[LDA] zinc-blende SiGe (F-43m), (110) surface, 21.8 Å film, hydrogen-capped: theoretical smallest direct gap = 0.797 eV
[LDA] tantalum pentoxide (Pmmn), (010) facet, 19.5 Å thick: theoretical smallest direct gap = 1.814 eV; vs expt.: bulk Ta2O5 (Amm2): band gap = 4.0 eV (powder, diffuse reflectance)